DFT results

Calculations on AgNiF3 [R-3c] with r²SCAN+U yield a Néel point of 143 K, a magnetic transition temperature from mean-field theory (MFT) of 200 K, a θ_CW of -209 K, a magnon bandwidth of 52 meV and a maximum spin wave speed c_max of 18 km/s.

Calculations on Pt₃SbY [#107] with r2SCAN meta-GGA yield a Drude plasma frequency of 3.60 eV, an rms Fermi velocity ⟨v_F²⟩^(1/2) of 5.03 ×10⁵ m/s, a ρλ of 19.4 ×10⁻¹⁶ Ω m², a lowest free-carrier plasma energy of 3.40 eV, a maximum Drude plasma frequency of 3.98 eV and a ρ × λ (best axis) of 17.5 ×10⁻¹⁶ Ω m².

Calculations on ordered Sr₀.₅Ca₀.₅AgAs [#164] with r2SCAN meta-GGA yield a shear modulus G of 34.0 GPa, an elastic modulus (E) of 85.4 GPa, a Poisson's ratio of 0.26, a density of 5.79 g cm⁻³, an incompressibility K of 53.9 GPa and a universal anisotropic index of 0.55.

With HSE06 hybrid DFT, we obtain for gamma-BiB3O6 [P21/c] a calculated minimum direct energy gap of 5.11 eV, a calculated electronic band gap E_g with SOC included of 4.37 eV and a calculated direct band gap with SOC of 4.37 eV. When BiB3O6 (C2) is measured, the band gap is 4.55 eV (single crystal).

With r2SCAN meta-GGA, we obtain for Ga₃In₄Sr₂Zn [#115] a mean Bader effective charge Q_B of Sr of 1.39 e, a mean Bader effective charge Q_B of Zn of -0.23 e, a mean Bader effective charge Q_B of In of -0.27 e and a mean Bader effective charge Q_B of Ga of -0.50 e.

Calculations on CaGe₄O₉ [#5] with r²SCAN shifted to the HSE06 gap yield a direct absorption edge (α = 1 μm⁻¹) of 5.26 eV, a calculated E_onset − E_g of 0.09 eV, a direct absorption edge (α = 10 μm⁻¹) of 6.37 eV, a direct optical absorption coefficient α at λ = 589 nm of 0.00 per μm and a maximum theoretical PV efficiency for a 0.5-micrometer-thick absorber (direct absorption only) of 0.0 %.

Calculations on CuMg2V2O8 [P21/c] with r2SCAN meta-GGA yield an effective density of states in the valence band at 300 K of 1.5e+21 cm⁻³, an energy separation to the next valence band of the same spin of 0.00 eV and an energy offset to the valence-band maximum of the other spin channel of 0.10 eV.

Calculations on Ag₄CuPd [#12] with r2SCAN meta-GGA yield an elastic constant C46 of -17.1 GPa.

With r2SCAN meta-GGA, we obtain for AuMg₅Pd₂ [#55] an Im ε_inter at ħω = 3 eV of 5.9 and an Im ε_inter at ħω = 5 eV of 2.8.

Calculations on AsGeIr₂ [#26] with r2SCAN meta-GGA yield a 400–700 nm absorption cross section per volume of a sphere in water in the small-particle limit of 8.9 μm²/μm³ and a 700–1350 nm absorption cross section per volume of a sphere in water in the small-particle limit of 3.0 μm²/μm³.

With r²SCAN+rVV10, we obtain for ErYCl3 [C2/m] an average electron effective mass of 1.30 m_e.

Calculations on Pb₂PtRb [#63] with r2SCAN meta-GGA yield a N(E_F) of 0.41 per eV per atom.

With r2SCAN meta-GGA, we obtain for WRu3 [Pm-3m] a W–Ru nearest-neighbor distance of 2.71 angstrom.

Calculations on RuSc₃ [#63] with r2SCAN meta-GGA yield a bulk resistivity times mean free path along the axis where the product is largest of 32.6 ×10⁻¹⁶ Ω m².

With r²SCAN+rVV10 shifted to the HSE06 gap, we obtain for AlK₂P₂S₇ [#12] a principal refractive index at 589 nm (14° from a) of 2.06, a refractive index n for 589 nm light polarised at 34° to the c axis of 2.25 and a real part of the refractive index for E ∥ b at 589 nm of 2.27.

With HSE06 hybrid DFT, we obtain for O₄PdRu [#14] a calculated minimum direct energy gap of 0.73 eV.

With HSE06 hybrid DFT, we obtain for Cs2TlCd2Br7 [I4/mmm] a calculated minimum direct energy gap of 3.26 eV, a calculated electronic band gap E_g with SOC included of 2.64 eV and a calculated direct band gap with SOC of 3.09 eV.

With HSE06 hybrid DFT, we obtain for BrCuS [#164] a calculated band gap of 0.00 eV.

Calculations on Al₃Si₂Zr₂ [#12] with r2SCAN meta-GGA yield an elastic constant C44 of 95.7 GPa, an elastic constant C55 of 76.3 GPa, an elastic constant C66 of 74.5 GPa, an elastic constant C15 of -12.0 GPa, an elastic constant C25 of 16.4 GPa and an elastic constant C35 of -4.6 GPa.

With r2SCAN meta-GGA, we obtain for AmO₉Ra₃Ta₂ [#164] a volume of 15.8 Å³ per atom.

With r2SCAN meta-GGA, we obtain for C₃Mo₂Sc₄Si₃ [#15] a Drude plasma frequency of 2.03 eV, an rms Fermi velocity ⟨v_F²⟩^(1/2) of 2.96 ×10⁵ m/s, a ρλ of 39.5 ×10⁻¹⁶ Ω m², a lowest free-carrier plasma energy of 1.64 eV, a maximum Drude plasma frequency of 2.39 eV and a ρ × λ (best axis) of 32.4 ×10⁻¹⁶ Ω m².

Calculations on chromium tantalate (CrTaO₄) [#14] with r²SCAN+U yield a m*_DOS (electrons) of 1.2 m_e, a N_C (300 K) of 3.4e+19 cm⁻³, an energy of the next same-spin conduction band above the lowest conduction band of 0.00 eV, a hole effective mass m_h* of 5.0 m_e, a hole density-of-states effective mass of 4.9 m_e and an effective density of states in the valence band at 300 K of 2.7e+20 cm⁻³.

With r2SCAN meta-GGA, we obtain for CuInPr [#189] an In 5p orbital occupancy per atom of 2.4 and a normalized first moment of the occupied In 5p projected density of states about E_F of -2.16 eV.

Calculations on La4Bi2S9 [Pnma] with r²SCAN+rVV10 yield a m*_DOS (electrons) of 0.78 m_e, a N_C (300 K) of 1.7e+19 cm⁻³, an energy distance from the lowest conduction band to the next of 0.00 eV, a hole effective mass m_h* of 1.1 m_e, a hole density-of-states effective mass of 1.5 m_e and an effective density of states in the valence band at 300 K of 4.5e+19 cm⁻³.